DFT results

1. LaRuFeP2 (I-4m2), Hf substituting for La, 1 in 5: r²SCAN+SOC ΔE_sub 2.53 eV
2. Zr5GaSn2 (C2/c), neutral Zr vacancy (6-fold site), 32-atom cell, from the pure elements: DFT-r2SCAN formation energy 2.32 eV
3. Ti4VGe3 (I4/mcm): MVS DOS within ~0.4 eV of E_F 0.792 states/eV per atom
4. Rh3Ru4Ti (Pmm2): PET-OMat-S (machine-learned potential) modulus of rigidity (Hill average) 122.9 GPa, polycrystalline Young's modulus (Hill) 316.4 GPa, ω_max(Γ) of the simulation cell 239.4 cm⁻¹, VRH Poisson's ratio 0.287, longitudinal sound speed in the polycrystalline material 6.057 km/s, speed of sound (shear waves, polycrystal) 3.308 km/s
5. MnPdPt4 (C2/m): DFT-PBEsol (remark: not the ground state) magnetization M 0.68 Bohr magnetons per atom
6. (110) AsRhTi surface (F-43m), 4.1 Å film: DFT-r2SCAN electron affinity (EA) 3.79 eV
7. La2MnRh3Sb4 (P-4m2), neutral Sb vacancy (site 3 of 3), 30-atom cell: DFT-PBEsol DOS within ~0.4 eV of E_F 0.602 states/eV per atom, DOS spin polarization near E_F -0.75 %, total spin magnetic moment of the cell 11.44 μ_B, largest local spin magnetic moment μ_spin 3.632 μ_B
8. Ga6TeSe5 (P3m1), Fe substituting for Ga (site 1 of 6), 1 in 18: r²SCAN+D3(BJ) total spin magnetic moment of the cell 4.963 μ_B, largest local spin magnetic moment μ_spin 3.642 μ_B
9. (110) Cu7Rh3 surface (C2/m), 3.5 Å film: DFT-r2SCAN E_vac − E_F 4.78 eV
10. (110) Hf3OZn surface (Cmcm), 6.4 Å film: DFT-HSE06 DOS within ~0.2 eV of E_F 0.750 states/eV per atom
11. CaCu2O4Sb2Se2 (I4/mmm), neutral Cu-on-Sb antisite defect (Cu_{Sb}), 44-atom cell: r²SCAN+D3(BJ) DOS within ~0.4 eV of E_F 0.369 states/eV per atom
12. Co2PtNi3Al6 (P2/m), (100) surface, 12.2 Å film: DFT-r2SCAN DOS within ~0.2 eV of E_F 0.383 states/eV per atom, DOS spin polarization near E_F -9.15 %, largest local spin magnetic moment μ_spin 1.314 μ_B
13. Al2PAs (Pmn21), (100) surface, 5.9 Å film: DFT-PBEsol surface energy σ 0.86 J m-2
14. Ag3Se3Sn (R-3), neutral Ag-on-Sn antisite defect (Ag_{Sn}), 28-atom cell, from the pure elements: SevenNet-0 (machine-learned potential) formation energy 1.39 eV
15. SrSnO3 (R-3c): DFT (LDA) volume per atom 13.1 A^3/atom; vs experiment: SrSnO3 (Pnma): volume = 13.07 Å³/atom (diffraction)
16. Br2CoCrTe2 (P-1): rVV10 largest local spin magnetic moment μ_spin 2.990 μ_B, mixing energy relative to CoTeBr and CrTeBr in the C2/m structure 25.05 meV/atom
17. CaIn6Sc (P4/mmm), neutral vacancy on the Sc sublattice (V_{Sc}), 32-atom cell, from the pure elements: DFT-PBEsol formation energy 1.74 eV
18. BaAlGeF (P4/nmm), (101) surface, 15.5 Å film: DFT-PBEsol E_vac − E_F 2.30 eV
19. (11-20) CuH6IrK2 surface (P-3m1), 8.4 Å film: MACE-MPA-0 (machine-learned potential) surface energy σ 0.33 J m-2
20. (100) Pt5Ta surface (Cmmm), 9.8 Å film: DFT-r2SCAN surface energy σ 2.36 J m-2
21. Ga2NV3 (P4_132), P atom occupying a N lattice site (P_{N}), 1 in 4: DFT (LDA) (remark: doubtful: it includes the strain energy of another functional's geometry) ΔE_sub 2.32 eV
22. MnFe4PtNi2 (Cm), (010) surface, 4.1 Å film: DFT-PBEsol average nearest-neighbor distance ⟨d_NN⟩ 2.376 Å, extent of the slab's atomic coordinates along the surface normal 2.991 Å, minimum interatomic distance 2.300 Å
23. Fe2PdTi3 (P4/mmm): MACE-MPA-0 (machine-learned potential) ΔE_f -0.45 eV per atom
24. CaI4Li2 (C2/m): LAK conduction-band effective mass 0.80 m₀
25. (10-10) Cu4LaSc surface (P6/mmm), 7.3 Å film: DFT-r2SCAN DOS within ~0.2 eV of E_F 0.739 states/eV per atom
26. (11-20) CrKSeTe surface (R3m), 5.9 Å film: SevenNet-0 (machine-learned potential) surface energy σ 0.29 J m-2
27. (001) C3Ta2Y2 surface (C2/m), 16.3 Å film: r²SCAN+D3(BJ) E_vac − E_F 3.90 eV
28. AgCuIn4 (Fmmm), neutral Ag interstitial, 24-atom cell: DFT-PBEsol (remark: doubtful) DOS within ~0.4 eV of E_F 0.296 states/eV per atom
29. (11-20) Ag2LaZn surface (R-3m), 6.9 Å film: optPBE-vdW DOS within ~0.2 eV of E_F 0.813 states/eV per atom
30. Rb2ZrCl2I4 (C2/m), Hf substituting for Zr, 1 in 4: DFT-HSE06 ΔE_sub 0.02 eV
31. (11-20) ordered In0.2Ga0.8P0.8As0.2 surface (R3m), 5.9 Å film: DFT-HSE06 surface energy σ 0.79 J m-2
32. AlCuZr (P-62m): EAM (force field) (remark: doubtful: it relaxed to a cell whose proportions differ from the given one's by over 8%; without LO-TO splitting) ω_max(Γ) 356 cm⁻¹